## trigonal ordered TaMoS1.5Se2.5 (space group P3m1), neutral sulfur on the molybdenum site (site 1 of 2), 36-atom cell
rVV10 results
density of electronic states g(E) within roughly 0.4 eV on either side of the Fermi level: 0.507 states/eV per atom

## monoclinic In4Al2NP5 (space group Pm), germanium replacing phosphorus (site 4 of 5), 1 in 10
r²SCAN results
substitution energy: 1.77 eV

## Mg8Pd2Sn3 (space group Cmmm), (100) surface, 8.7 Å film
PBEsol results
specific surface energy: 0.60 J m-2

## orthorhombic ordered GaP0.6As0.4 (100) surface (space group Imm2), 5.9 Å film
HSE06 results
specific surface energy: 0.83 J m-2

## tetragonal La2Cu4Ge3As (space group P4mm), silicon replacing germanium (site 1 of 3), 1 in 9
HSE06 results
density of electronic states g(E) within roughly 0.4 eV on either side of the Fermi level: 0.151 states/eV per atom

## Ni5Al, (010)-oriented film, about 11 Å thick ({110} on the underlying cubic axes)
r²SCAN results
remark: doubtful
E_vac − E_F: 4.41 eV

## triclinic Pd3Se4 (space group P-1), iodine replacing selenium (5-fold site), 1 in 20
PBEsol results
density of electronic states g(E) within roughly 0.4 eV on either side of the Fermi level: 0.498 states/eV per atom

## orthorhombic Hf3SiC (space group Cmcm)
PBEsol results
density of electronic states g(E) within roughly 0.2 eV on either side of the Fermi level: 0.520 states/eV per atom

## tetragonal VCoPt14 (space group P4/mmm), neutral platinum vacancy (site 4 of 5), 32-atom cell, from the pure elements
BEEF-vdW results
remark: doubtful: it includes the strain energy of another functional's geometry
formation enthalpy: 0.75 eV

## monoclinic CuAg4Au3Al (space group Cm)
r²SCAN results
density of electronic states g(E) within roughly 0.4 eV on either side of the Fermi level: 0.272 states/eV per atom
energy relative to the composition-weighted average of Ag4Au4Al and Cu4Ag4Al in their Cm forms: -21.28 meV per atom

## hexagonal Mg3Pt2PdGa3 (space group P-62m)
PBEsol results
density of electronic states g(E) within roughly 0.2 eV on either side of the Fermi level: 0.383 states/eV per atom

## MoPd8 (space group I4/mmm), (110) surface, 11.6 Å film
r²SCAN results
specific surface energy: 1.59 J m-2

## CaNb2O6 (space group C2/m), (010) surface, 7.6 Å film
r2SCAN+D3(BJ)-ATM results
specific surface energy: 1.06 J m-2

## orthorhombic ScAlSe2Te (space group Imm2)
HSE06 results
cell volume per atom: 25.6 Å^3/atom

## tetragonal TaRu2Rh (space group P4/mmm)
PBEsol results
density of electronic states g(E) within roughly 0.4 eV on either side of the Fermi level: 0.934 states/eV per atom

## Co7NiCu4 (space group P3m1), Pt substituting for Co (site 5 of 7), 14.3% Pt
PBEsol+DMFT results
largest local d moment surviving at long times in the paramagnet: 1.143 μ_B
maximum short-time (τ = 0) d-shell moment: 1.722 μ_B

## tetragonal Rb2OsCl4Br2 (100) surface (space group I4/mmm), 10.7 Å film
HSE06 results
remark: doubtful: this k-mesh is coarse for a metal
ionization potential (IP): 6.41 eV

## tetragonal TaPd (110) surface (space group P4/mmm), 7.9 Å film
LDA results
density of electronic states g(E) within roughly 0.2 eV on either side of the Fermi level: 1.201 states/eV per atom

## ScRu2Bi (space group Fm-3m)
PBEsol results
remark: without LO-TO splitting
highest optical phonon frequency at Γ: 237 1/cm

## monoclinic KN2O2SF5 (space group P21/m), hydrogen replacing oxygen (2-fold site), 1 in 8
r2SCAN+D3(BJ) results
computed largest energy gap near the Fermi level: 1.402 eV
computed ε(lowest unoccupied) − ε(highest occupied): 1.402 eV

## IrInO4 (space group P21/c), (001) surface, 5.2 Å film
r²SCAN results
specific surface energy: 1.46 J m-2

## Zr2AlSi2 (space group Immm)
LDA results
density of electronic states g(E) within roughly 0.2 eV on either side of the Fermi level: 0.435 states/eV per atom

## tetragonal Hf3Te2 (space group I4/mmm)
r2SCAN+rVV10 results
cell length a: 3.682 angstrom
lattice constant c: 18.29 angstrom
lab value: a = 3.684, c = 17.901 Å (cell quoted from ICSD entry 75936)

## tetragonal Ta2Ru3IrAl2 (110) surface (space group P4mm), 10.8 Å film
r²SCAN results
⟨d_NN⟩: 2.598 angstrom
extent of the slab's atomic coordinates along the surface normal: 9.004 angstrom
minimum interatomic distance: 2.474 angstrom